Q: What does r²SCAN+rVV10 give for YBCO (Ba2YCu3O7)?
A: The cell volume per atom is 13 Å^3/atom.
In the lab, it shows a volume of 13.33 Å³/atom (diffraction).

Task: estimate the LAK result for Sr(NO3)2 in Pa-3.
Answer: cell volume per atom 13 Å^3/atom
Experimentally, it has a volume of 13.09 Å³/atom (diffraction).

Task: estimate the LDA result for ZnAs2 in P21/c.
Answer: cell volume per atom 22 Å^3/atom
As measured, it has a volume of 23.29 Å³/atom (diffraction).

Q: What does vdW-DF3-opt2 give for rhombohedral NbLiO<sub>3</sub> in R3c, No. 161?
A: The single-crystal elastic constant C33 is 234 GPa, the single-crystal elastic constant C44 is 62.1 GPa and the single-crystal elastic constant C66 is 70.7 GPa.
Experimentally, it has a C33 of 245 GPa (trigonal, single crystal, 298 K), a C44 of 60.1 GPa (trigonal, single crystal, 293 K, ultrasonic) and a C66 of 75 GPa (single crystal).

Task: estimate the B3LYP result for scandium chromium oxide (Sc<sub>3</sub>CrO<sub>6</sub>) in R-3, No. 148.
Answer: ω<sub>max</sub>(Γ) with LO-TO splitting 733 1/cm

Task: estimate the BEEF-vdW result for Ni2Si in Pnma.
Answer: single-crystal elastic constant C33 318 GPa, single-crystal elastic constant C44 53.4 GPa and single-crystal elastic constant C66 68.7 GPa

Task: estimate the BEEF-vdW result for diamond-cubic Ge in Fd-3m.
Answer: single-crystal elastic constant C33 98.5 GPa, single-crystal elastic constant C44 53.7 GPa and single-crystal elastic constant C66 53.7 GPa
Experimentally, it has a C44 of 67 GPa (cubic, single crystal, 298 K, adiabatic).

Q: What does r²SCAN-L give for ZrSiS in P4/nmm, No. 129 (remark: without LO-TO splitting)?
A: The highest phonon wavenumber at q = 0 (without LO–TO splitting) is 343 1/cm.
In the lab, ZrSiS (P4/nmm) shows a highest zone-centre phonon of 347 cm⁻¹ (tetragonal PbFCl-type, single crystal, 300 K, Raman spectroscopy).

Task: estimate the B3LYP result for zinc blende GaSb (remark: without LO-TO splitting).
Answer: highest phonon wavenumber at q = 0 (without LO–TO splitting) 213 1/cm
Experimentally, it has a highest zone-centre phonon of 226 cm⁻¹ (by Raman scattering, on a bulk sample).

Task: estimate the rVV10 result for CuAl2-type NiZr<sub>2</sub>.
Answer: longitudinal sound velocity 4.57 km/s, transverse sound velocity v<sub>t</sub> 1.72 km/s and Debye temp. 214 K
Experimentally, it has a longitudinal speed of sound of 4.3 km/s (tetragonal CuAl2-type, 300 K, ultrasonic sound velocity), a transverse speed of sound of 1.801 km/s (tetragonal CuAl2-type, 300 K, ultrasonic sound velocity) and a Debye temperature of 216 K (CuAl2 type).

Q: What does r²SCAN+rVV10 give for thenardite (Na<sub>2</sub>SO<sub>4</sub>) in Fddd, No. 70?
A: The cell parameter a is 5.823 Å, the cell parameter along the b axis is 9.641 Å and the lattice parameter c is 12.211 Å.
Experimentally, it has a = 5.868, b = 9.829, c = 12.302 Å (diffraction, on the paper's own axes).

Task: estimate the vdW-DF-cx result for α-quartz-type GaAsO<sub>4</sub>.
Answer: cell parameter a 4.970 Å and lattice parameter c 11.487 Å
Experiment gives it a = 5 Å (low quartz type).